Crystal  Space group  Case  Theory  Atomic volume [Å3/atom]  measured
1T'-molybdenum(IV) telluride  -  -  r2SCAN+D3(BJ)  25.7  MoTe2 (P63/mmc): volume = 24.96 Å³/atom (diffraction)
Sc4Pd3  R-3m, rhombohedral  -  SevenNet-0 (machine-learned potential)  20.1  -
C6N4  P21/c  -  rev-vdW-DF2  15.2  -
HfTi3CrC5  R3m  -2.25% biaxial strain in the (0001) plane  PET-OMat-S (machine-learned potential)  10.0  -